{"formula": "monoclinic Al4SiGe3P4", "sg": "Cm, no. 8", "case": "-1% biaxial strain in the (001) plane", "xc": "DFT (PBEsol)", "remark": "without LO-TO splitting", "maximum zone-center phonon frequency (no LO-TO splitting) [1/cm]": 443}
{"formula": "tetragonal PdAuAgIn", "sg": "I-4m2, no. 119", "case": "-3.6% biaxial strain in the (100) plane", "xc": "DFT (PBEsol)", "atomic volume [Å3/atom]": 16.6}
{"formula": "monoclinic magnesium silicon nitride", "sg": "Cm, no. 8", "measured": "MgSiN2 (wurtzite-derived orthorhombic, Pna21): highest zone-centre phonon 1026 cm⁻¹ (powder, Raman)", "xc": "r2SCAN meta-GGA", "remark": "without LO-TO splitting", "maximum zone-center phonon frequency (no LO-TO splitting) [1/cm]": 988}
{"formula": "tetragonal V2SiSb3", "sg": "P-4m2, no. 115", "case": "on the lattice of Ti2SiSb3", "xc": "DFT (PBEsol)", "DOS near E_F (about ±0.2 eV) [states/eV per atom]": 0.669, "isotropically averaged Drude plasma energy [eV]": 2.237, "bare in-plane plasma frequency ω_p,ab [eV]": 2.307, "ħω_p,c [eV]": 2.092, "directionally averaged resistivity–mean free path product [10⁻¹⁶ Ω m²]": 24.63, "basal-plane resistivity scaling figure of merit (ρ_0λ) [10⁻¹⁶ Ω m²]": 22.48}
{"formula": "monoclinic KNa2TlBrCl3", "sg": "Pm, no. 6", "case": "+3% biaxial strain in the (001) plane", "xc": "SevenNet-0 (machine-learned potential)", "atomic volume [Å3/atom]": 30.0}
{"formula": "cubic LiTaPtCd", "sg": "F-43m, no. 216", "xc": "r2SCAN meta-GGA", "density [g/cm³]": 12.96, "mean nearest-neighbor separation [angstrom]": 2.742, "a-axis length [angstrom]": 6.333, "mean bond length between the Cd site and its 8 nearest neighbours [angstrom]": 2.742}
{"formula": "trigonal AlB5N6", "sg": "P3m1, no. 156", "case": "at 2.5 GPa", "xc": "DFT (PBEsol)", "wavenumber of the lowest-lying optical phonon at the Brillouin zone centre (negative if imaginary) [1/cm]": 153.0, "isotropic average of the lattice thermal conductivity tensor at 300 K [W/m-K]": 238.6, "κ_lat ⊥ c at 300 K [W/m-K]": 311.1, "directionally averaged lattice thermal conductivity at 300 K without isotope scattering [W/m-K]": 297.6}
{"formula": "tetragonal MnFe2Pd3", "sg": "P4/mmm, no. 123", "case": "on the lattice of MnFe2Co3", "xc": "HSE06 hybrid DFT", "DOS near E_F (about ±0.2 eV) [states/eV per atom]": 0.414, "near-E_F spin polarization [%]": -54.79, "maximum spin magnetic moment on a single atom [μ_B]": 4.193}
{"formula": "hexagonal BaPdO3", "sg": "P6322, no. 182", "xc": "r2SCAN+D3(BJ)", "directional harmonic mean hole mass ⟨1/m_h*⟩⁻¹ [m0]": 2.194}
{"formula": "tetradymite Te2Bi2S", "measured": "volume 32.29 Å³/atom (diffraction)", "xc": "rVV10", "atomic volume [Å3/atom]": 32.8}
{"formula": "4H-SiC", "sg": "P63mc", "case": "at 15 GPa", "measured": "SiC (R3m) at ambient pressure: volume 10.33 Å³/atom (diffraction)", "xc": "DFT (PBEsol)", "atomic volume [Å3/atom]": 9.7}
{"formula": "monoclinic calcium metaphosphate", "sg": "C2/m, no. 12", "xc": "HSE06 hybrid DFT", "calculated E_g [eV]": 7.22}
{"formula": "Na2Li4AcScP4", "sg": "C2/m", "xc": "r2SCAN meta-GGA", "formation energy [eV/atom]": -0.97}
{"formula": "triclinic Be4ZnCdSe6", "sg": "P1, no. 1", "xc": "r2SCAN meta-GGA", "formation energy [eV/atom]": -0.86}
{"formula": "monoclinic Ni3WB4", "sg": "Cm, no. 8", "xc": "r2SCAN+rVV10", "formation energy [eV/atom]": -0.18}
{"formula": "triclinic In4S2Te3Se", "sg": "P1, no. 1", "xc": "r2SCANh", "calculated E_g [eV]": 1.96}
{"formula": "tetragonal WTi4C5", "sg": "I4/m, no. 87", "xc": "DFT-LDA", "calculated E_g [eV]": 0.00}
{"formula": "monoclinic SrCa2Zr3N6", "sg": "C2/m, no. 12", "xc": "PET-OMat-S (machine-learned potential)", "arithmetic mean of the Voigt and Reuss shear moduli [GPa]": 112.8, "aggregate Young's modulus Y (VRH) [GPa]": 273.7, "ω_max(Γ) of the simulation cell [1/cm]": 587.2, "formation energy referenced to the R-3m phases of CaZrN2 and SrZrN2 [meV per atom]": 12.47, "isotropic Poisson ratio (VRH)": 0.213, "longitudinal sound speed in the polycrystalline material [km/s]": 7.692}
{"formula": "Cd2Pb2AsP2Sb", "sg": "C2", "xc": "PET-MAD-S 1.6 (machine-learned potential)", "wavenumber of the lowest-lying optical phonon at the Brillouin zone centre (negative if imaginary) [1/cm]": 41.34}
{"formula": "Ge2Te3", "sg": "P-31m", "xc": "HSE06 hybrid DFT", "DOS near E_F (about ±0.4 eV) [states/eV per atom]": 0.302}
{"formula": "orthorhombic RbPS3", "sg": "Immm, no. 71", "xc": "DFT (PBEsol)", "Debye characteristic temperature from elastic data [K]": 156.0}
{"formula": "2H-vanadium(IV) telluride", "xc": "rVV10", "DOS near E_F (about ±0.2 eV) [states/eV per atom]": 0.505, "near-E_F spin polarization [%]": -43.12, "maximum spin magnetic moment on a single atom [μ_B]": 0.977}
{"formula": "tetragonal FrRbK2OCl2", "sg": "I4mm, no. 107", "xc": "HSE06 hybrid DFT", "atomic volume [Å3/atom]": 33.5}
{"formula": "trigonal TaMoSi2C4", "sg": "P3m1, no. 156", "case": "at 4 GPa", "xc": "PET-OMAD-S (machine-learned potential)", "wavenumber of the lowest-lying optical phonon at the Brillouin zone centre (negative if imaginary) [1/cm]": 65.80}